First-principles data

Q: What does r²SCAN give for CaCu2Sb2 in P-3m1?
A: The electronic density of states near the Fermi level (within about 0.2 eV) is 0.337 states/eV per atom, the polarization-averaged intraband plasma energy is 4.301 eV, the unscreened plasma energy in the basal plane is 4.300 eV, the bare c-axis plasma frequency ω_p,c is 4.303 eV, the direction-averaged resistivity scaling figure of merit (ρ_0λ) is 18.90 10⁻¹⁶ Ω m² and the (ρλ)_ab is 18.33 10⁻¹⁶ Ω m².

Q: What does GGA-PBE give for BaRh2P2 in I4/mmm?
A: The electronic density of states near the Fermi level (within about 0.2 eV) is 0.743 states/eV per atom.

In experiments on unstrained MgCNi3 (Pm-3m), the plasma energy is 2.11 eV (polycrystal, 300 K, Drude-Lorentz fit to infrared conductivity).
Task: estimate the GGA-PBEsol result for MgCNi3 in Pm-3m (-1% biaxial strain in the (001) plane).
Answer: electronic density of states near the Fermi level (within about 0.2 eV) 0.858 states/eV per atom, polarization-averaged intraband plasma energy 3.397 eV, unscreened plasma energy in the basal plane 3.408 eV, bare c-axis plasma frequency ω_p,c 3.374 eV, direction-averaged resistivity scaling figure of merit (ρ_0λ) 10.93 10⁻¹⁶ Ω m² and (ρλ)_ab 10.95 10⁻¹⁶ Ω m²

Task: estimate the PW91 result for LaRu2Ge2 in I4/mmm.
Answer: electronic density of states near the Fermi level (within about 0.2 eV) 0.473 states/eV per atom

Experiment gives Pt (Fm-3m) a shear modulus of 61 GPa (fcc), a Young's modulus of 168 GPa (293 K), a C11 of 346.7 GPa (single crystal, 300 K) and a C12 of 254 GPa (fcc).
Q: What does BLYP give for face-centered cubic Pt?
A: The electronic density of states near the Fermi level (within about 0.2 eV) is 2.049 states/eV per atom, the mean magnitude of the group velocity on the Fermi surface is 3.762 10⁵ m/s, the polycrystalline shear modulus in the Voigt-Reuss-Hill approximation is 31.75 GPa, the Young's modulus (Voigt–Reuss–Hill average) is 90.43 GPa, the stiffness matrix element C11 is 236.4 GPa and the stiffness matrix element C12 is 180.3 GPa.

In the lab, Ir (Fm-3m) shows a shear modulus of 208 GPa (293 K), a Young's modulus of 520 GPa (polycrystal, annealed), a C11 of 600 GPa (fcc, single crystal, 298 K) and a C12 of 242 GPa (single crystal, 300 K).
Q: What does r²SCAN give for fcc Ir in Fm-3m?
A: The electronic density of states near the Fermi level (within about 0.2 eV) is 0.888 states/eV per atom, the mean magnitude of the group velocity on the Fermi surface is 8.115 10⁵ m/s, the polycrystalline shear modulus in the Voigt-Reuss-Hill approximation is 243.2 GPa, the Young's modulus (Voigt–Reuss–Hill average) is 600.6 GPa, the stiffness matrix element C11 is 637.3 GPa and the stiffness matrix element C12 is 247.7 GPa.

Task: estimate the GGA-PBE result for NbSiC2 in P63mc.
Answer: electronic density of states near the Fermi level (within about 0.2 eV) 0.438 states/eV per atom

Task: estimate the DFT-LDA result for CaHg2 in P6/mmm.
Answer: electronic density of states near the Fermi level (within about 0.2 eV) 0.471 states/eV per atom and mean magnitude of the group velocity on the Fermi surface 5.990 10⁵ m/s